First-principles data

Na2MoCl4 (P4/mcc, tetragonal); r²SCAN+U+rVV10; volume: 25 Å³/atom
Cu5Co3Mn2S8 (I-42m); r2SCAN; volume: 17 Å³/atom
Zr5FeAl2 (I4/mcm); r2SCAN; volume: 20 Å³/atom
Li5NbO5 (I-4, tetragonal); r²SCANh; volume: 9 Å³/atom
RbMnTi2O6 (C2/m, monoclinic); r²SCAN+U+rVV10; volume: 14 Å³/atom
Hg2Pd3VS6 (P-3m1); r2SCAN; volume: 19 Å³/atom
Co(OH)2 (P212121); r²SCAN+rVV10; volume: 10 Å³/atom
Cs2InGaBr6 (Fm-3m, cubic); r²SCAN+rVV10; volume: 35 Å³/atom
TaOI2 (C2/m, monoclinic); r²SCAN+D4; volume: 27 Å³/atom [measured: volume = 26.61 Å³/atom (293 K, diffraction)]
PrRhAs (I4_1md, tetragonal); r2SCAN; volume: 22 Å³/atom
Bi6Mg3Te2Br8 (P-1, triclinic); r2SCAN; volume: 33 Å³/atom
double perovskite Sr2LaBiO6; r2SCAN; volume: 16 Å³/atom
SrCdSb2 (Pnma, orthorhombic); r²SCAN+rVV10; volume: 30 Å³/atom
CsRbTe2 (Pmc2_1, orthorhombic); r²SCAN+rVV10; volume: 41 Å³/atom
Li2In (Cmcm, orthorhombic); r2SCAN; volume: 19 Å³/atom
SeO3Cl2 (Cm, monoclinic); r²SCAN+D4; volume: 23 Å³/atom
Ti2B2C (R-3m, rhombohedral); PBE; volume: 9 Å³/atom
RbAlGe2O6 (C2/m, monoclinic); r²SCAN+rVV10; volume: 14 Å³/atom
Ba4ZrRu3O12 (R-3m); r2SCAN; volume: 14 Å³/atom
H2Cl2O5 (P1); r²SCAN+D4; volume: 14 Å³/atom
BaHgSe2 (Pmc2_1, orthorhombic); r²SCAN+rVV10; volume: 31 Å³/atom [measured: volume = 30.76 Å³/atom (153 K, diffraction)]
Mn2Fe2Ir4B (P4/mmm, tetragonal); r2SCAN; volume: 13 Å³/atom
Li4FeAuCl8 (Cmmm, orthorhombic); r²SCAN+U; volume: 21 Å³/atom
LiCaLaF6 (P3, trigonal); r2SCAN; volume: 12 Å³/atom
YCd2 (I4/mmm, tetragonal); r2SCAN; volume: 24 Å³/atom [measured: YCd2 (P-3m1): volume = 24.09 Å³/atom (diffraction)]
SrPtSc2S6 (P-1); r²SCAN+rVV10; volume: 24 Å³/atom
Cu2S (P4/nmm, tetragonal); r²SCAN+rVV10; volume: 17 Å³/atom [measured: Cu2S (P43212): volume = 15.02 Å³/atom (diffraction)]
LiSn4S8 (P-3m1); r2SCAN; volume: 24 Å³/atom
Hf2BTe2 (R-3m, rhombohedral); r²SCAN+rVV10; volume: 22 Å³/atom
CsPH2 (P2_1, monoclinic); r2SCAN; volume: 22 Å³/atom
LaMn4As12 (Im-3, cubic); r2SCAN; volume: 19 Å³/atom
LaOS (Cmce); r2SCAN; volume: 20 Å³/atom [measured: volume = 19.43 Å³/atom (diffraction)]